Simulation summary

1. orthorhombic Ba2CaF6 [#71]: r²SCAN Pugh ratio (K/G) 2.71, speed of longitudinal sound waves 4.73 km s⁻¹, S-wave velocity V_S 2.35 km s⁻¹, Debye sound velocity v_D 2.64 km s⁻¹, Debye temperature T_D 302 K, minimum lattice thermal conductivity 0.78 W/m·K
2. orthorhombic Pd4Au3 [#71]: r²SCAN (remark: metallic, and in good metals electrons carry most of the heat) Pugh ratio (K/G) 4.85, speed of longitudinal sound waves 3.81 km s⁻¹, S-wave velocity V_S 1.53 km s⁻¹, Debye sound velocity v_D 1.74 km s⁻¹, Debye temperature T_D 205 K, minimum lattice thermal conductivity 0.60 W/m·K
3. MnRhAl2 [P4/mmm]: r²SCAN (remark: metallic, and in good metals electrons carry most of the heat) Pugh ratio (K/G) 1.38, speed of longitudinal sound waves 6.26 km s⁻¹, S-wave velocity V_S 3.80 km s⁻¹, Debye sound velocity v_D 4.20 km s⁻¹, Debye temperature T_D 526 K, minimum lattice thermal conductivity 1.4 W/m·K
4. trigonal Cu2FeCrO4 [#164]: r2SCAN+U Pugh ratio (K/G) 2.89, speed of longitudinal sound waves 6.67 km s⁻¹, S-wave velocity V_S 3.25 km s⁻¹, Debye sound velocity v_D 3.65 km s⁻¹, Debye temperature T_D 485 K, minimum lattice thermal conductivity 1.5 W/m·K
5. V2Ni3Pd2 [C2/m]: r²SCAN (remark: metallic, and in good metals electrons carry most of the heat) Pugh ratio (K/G) 2.54, speed of longitudinal sound waves 5.86 km s⁻¹, S-wave velocity V_S 2.98 km s⁻¹, Debye sound velocity v_D 3.34 km s⁻¹, Debye temperature T_D 429 K, minimum lattice thermal conductivity 1.2 W/m·K
6. orthorhombic V3W3B4 [#38]: r²SCAN (remark: metallic, and in good metals electrons carry most of the heat) Pugh ratio (K/G) 1.41, speed of longitudinal sound waves 7.26 km s⁻¹, S-wave velocity V_S 4.39 km s⁻¹, Debye sound velocity v_D 4.85 km s⁻¹, Debye temperature T_D 658 K, minimum lattice thermal conductivity 1.9 W/m·K
7. tetragonal Zr2CuIn [#123]: r²SCAN (remark: metallic, and in good metals electrons carry most of the heat) Pugh ratio (K/G) 2.60, speed of longitudinal sound waves 4.67 km s⁻¹, S-wave velocity V_S 2.35 km s⁻¹, Debye sound velocity v_D 2.64 km s⁻¹, Debye temperature T_D 292 K, minimum lattice thermal conductivity 0.72 W/m·K
8. HfRhGe [P-62m]: r²SCAN (remark: metallic, and in good metals electrons carry most of the heat) Pugh ratio (K/G) 2.35, speed of longitudinal sound waves 5.01 km s⁻¹, S-wave velocity V_S 2.61 km s⁻¹, Debye sound velocity v_D 2.92 km s⁻¹, Debye temperature T_D 343 K, minimum lattice thermal conductivity 0.89 W/m·K; vs experiment: Debye temperature = 310 K (single crystal, calorimetric, low-temperature specific heat in 1 T)
9. La3Al2Si4 [C2/m]: r²SCAN (remark: metallic, and in good metals electrons carry most of the heat) Pugh ratio (K/G) 1.65, speed of longitudinal sound waves 5.54 km s⁻¹, S-wave velocity V_S 3.21 km s⁻¹, Debye sound velocity v_D 3.56 km s⁻¹, Debye temperature T_D 375 K, minimum lattice thermal conductivity 0.83 W/m·K
10. HgZnTe2 [I-42d]: r2SCAN+rVV10 Pugh ratio (K/G) 2.55, speed of longitudinal sound waves 3.23 km s⁻¹, S-wave velocity V_S 1.64 km s⁻¹, Debye sound velocity v_D 1.84 km s⁻¹, Debye temperature T_D 174 K, minimum lattice thermal conductivity 0.37 W/m·K
11. hexagonal SrLa2In6 [#191]: r²SCAN (remark: metallic, and in good metals electrons carry most of the heat) Pugh ratio (K/G) 1.55, speed of longitudinal sound waves 3.64 km s⁻¹, S-wave velocity V_S 2.14 km s⁻¹, Debye sound velocity v_D 2.38 km s⁻¹, Debye temperature T_D 231 K, minimum lattice thermal conductivity 0.47 W/m·K
12. tetragonal ScCrPt6 [#123]: r²SCAN (remark: metallic, and in good metals electrons carry most of the heat) Pugh ratio (K/G) 2.35, speed of longitudinal sound waves 4.53 km s⁻¹, S-wave velocity V_S 2.36 km s⁻¹, Debye sound velocity v_D 2.64 km s⁻¹, Debye temperature T_D 316 K, minimum lattice thermal conductivity 0.83 W/m·K
13. rhombohedral LaYBiTe [#160]: r2SCAN+rVV10 (remark: metallic, and in good metals electrons carry most of the heat) Pugh ratio (K/G) 1.83, speed of longitudinal sound waves 3.79 km s⁻¹, S-wave velocity V_S 2.13 km s⁻¹, Debye sound velocity v_D 2.37 km s⁻¹, Debye temperature T_D 221 K, minimum lattice thermal conductivity 0.44 W/m·K
14. orthorhombic La2Mg4PtAu [#38]: r²SCAN (remark: metallic, and in good metals electrons carry most of the heat) Pugh ratio (K/G) 2.12, speed of longitudinal sound waves 3.83 km s⁻¹, S-wave velocity V_S 2.06 km s⁻¹, Debye sound velocity v_D 2.30 km s⁻¹, Debye temperature T_D 237 K, minimum lattice thermal conductivity 0.53 W/m·K
15. orthorhombic Ti4Rh3Cu4 [#71]: r²SCAN (remark: metallic, and in good metals electrons carry most of the heat) Pugh ratio (K/G) 2.82, speed of longitudinal sound waves 5.68 km s⁻¹, S-wave velocity V_S 2.78 km s⁻¹, Debye sound velocity v_D 3.13 km s⁻¹, Debye temperature T_D 389 K, minimum lattice thermal conductivity 1.1 W/m·K
16. ThBe13 [Fm-3c]: r²SCAN (remark: metallic, and in good metals electrons carry most of the heat) Pugh ratio (K/G) 0.94, speed of longitudinal sound waves 8.32 km s⁻¹, S-wave velocity V_S 5.52 km s⁻¹, Debye sound velocity v_D 6.04 km s⁻¹, Debye temperature T_D 837 K, minimum lattice thermal conductivity 2.3 W/m·K; vs experiment: Debye temperature = 618 K (from the heat capacity)
17. tetragonal Ba2Au3Al4Sn [#115]: r²SCAN (remark: metallic, and in good metals electrons carry most of the heat) Pugh ratio (K/G) 2.26, speed of longitudinal sound waves 3.76 km s⁻¹, S-wave velocity V_S 1.99 km s⁻¹, Debye sound velocity v_D 2.22 km s⁻¹, Debye temperature T_D 231 K, minimum lattice thermal conductivity 0.53 W/m·K
18. Ba3AgSbO6 [R-3c]: r²SCAN Pugh ratio (K/G) 2.53, speed of longitudinal sound waves 4.68 km s⁻¹, S-wave velocity V_S 2.38 km s⁻¹, Debye sound velocity v_D 2.67 km s⁻¹, Debye temperature T_D 310 K, minimum lattice thermal conductivity 0.80 W/m·K
19. La3O3Se [R-3]: r²SCAN Pugh ratio (K/G) 1.95, speed of longitudinal sound waves 4.91 km s⁻¹, S-wave velocity V_S 2.71 km s⁻¹, Debye sound velocity v_D 3.02 km s⁻¹, Debye temperature T_D 321 K, minimum lattice thermal conductivity 0.73 W/m·K
20. BaNbRhAs2 [I-4m2]: r²SCAN (remark: metallic, and in good metals electrons carry most of the heat) Pugh ratio (K/G) 3.63, speed of longitudinal sound waves 3.85 km s⁻¹, S-wave velocity V_S 1.73 km s⁻¹, Debye sound velocity v_D 1.95 km s⁻¹, Debye temperature T_D 204 K, minimum lattice thermal conductivity 0.50 W/m·K
21. tetragonal CrNi12Si3 [#123]: r²SCAN (remark: metallic, and in good metals electrons carry most of the heat) Pugh ratio (K/G) 2.10, speed of longitudinal sound waves 6.73 km s⁻¹, S-wave velocity V_S 3.63 km s⁻¹, Debye sound velocity v_D 4.05 km s⁻¹, Debye temperature T_D 550 K, minimum lattice thermal conductivity 1.6 W/m·K
22. rhombohedral InAsO3 [#160]: r²SCAN Pugh ratio (K/G) 3.54, speed of longitudinal sound waves 4.91 km s⁻¹, S-wave velocity V_S 2.23 km s⁻¹, Debye sound velocity v_D 2.51 km s⁻¹, Debye temperature T_D 299 K, minimum lattice thermal conductivity 0.84 W/m·K
23. orthorhombic Ba3FeO5 [#62]: r2SCAN+U Pugh ratio (K/G) 2.26, speed of longitudinal sound waves 4.27 km s⁻¹, S-wave velocity V_S 2.25 km s⁻¹, Debye sound velocity v_D 2.52 km s⁻¹, Debye temperature T_D 288 K, minimum lattice thermal conductivity 0.72 W/m·K
24. triclinic Re2P5 [#2]: r²SCAN Pugh ratio (K/G) 1.40, speed of longitudinal sound waves 6.54 km s⁻¹, S-wave velocity V_S 3.95 km s⁻¹, Debye sound velocity v_D 4.37 km s⁻¹, Debye temperature T_D 520 K, minimum lattice thermal conductivity 1.3 W/m·K
25. orthorhombic Na2PbBr4 [#65]: r2SCAN+rVV10 Pugh ratio (K/G) 1.72, speed of longitudinal sound waves 2.56 km s⁻¹, S-wave velocity V_S 1.46 km s⁻¹, Debye sound velocity v_D 1.63 km s⁻¹, Debye temperature T_D 155 K, minimum lattice thermal conductivity 0.31 W/m·K
26. monoclinic AgNiP4O12 [#15]: r2SCAN+U Pugh ratio (K/G) 1.79, speed of longitudinal sound waves 5.27 km s⁻¹, S-wave velocity V_S 2.98 km s⁻¹, Debye sound velocity v_D 3.32 km s⁻¹, Debye temperature T_D 426 K, minimum lattice thermal conductivity 1.2 W/m·K
27. hexagonal Cu2U3Se7 [#173]: r²SCAN Pugh ratio (K/G) 1.82, speed of longitudinal sound waves 3.72 km s⁻¹, S-wave velocity V_S 2.10 km s⁻¹, Debye sound velocity v_D 2.33 km s⁻¹, Debye temperature T_D 246 K, minimum lattice thermal conductivity 0.55 W/m·K
28. cubic Cs2GeF6 [#225]: r²SCAN Pugh ratio (K/G) 2.70, speed of longitudinal sound waves 2.59 km s⁻¹, S-wave velocity V_S 1.29 km s⁻¹, Debye sound velocity v_D 1.45 km s⁻¹, Debye temperature T_D 158 K, minimum lattice thermal conductivity 0.39 W/m·K
29. monoclinic Nb2NiSe6 [#12]: r2SCAN+rVV10 (remark: metallic, and in good metals electrons carry most of the heat) Pugh ratio (K/G) 1.95, speed of longitudinal sound waves 3.35 km s⁻¹, S-wave velocity V_S 1.85 km s⁻¹, Debye sound velocity v_D 2.06 km s⁻¹, Debye temperature T_D 220 K, minimum lattice thermal conductivity 0.50 W/m·K
30. In7Cr9S24 [Cm]: r²SCAN Pugh ratio (K/G) 2.17, speed of longitudinal sound waves 5.20 km s⁻¹, S-wave velocity V_S 2.78 km s⁻¹, Debye sound velocity v_D 3.10 km s⁻¹, Debye temperature T_D 336 K, minimum lattice thermal conductivity 0.79 W/m·K
31. monoclinic Sr4V4O11 [#6]: r2SCAN+U Pugh ratio (K/G) 1.81, speed of longitudinal sound waves 6.96 km s⁻¹, S-wave velocity V_S 3.93 km s⁻¹, Debye sound velocity v_D 4.37 km s⁻¹, Debye temperature T_D 561 K, minimum lattice thermal conductivity 1.5 W/m·K
32. CaRhGe [P4/nmm]: r²SCAN (remark: metallic, and in good metals electrons carry most of the heat) Pugh ratio (K/G) 1.59, speed of longitudinal sound waves 4.82 km s⁻¹, S-wave velocity V_S 2.82 km s⁻¹, Debye sound velocity v_D 3.12 km s⁻¹, Debye temperature T_D 342 K, minimum lattice thermal conductivity 0.78 W/m·K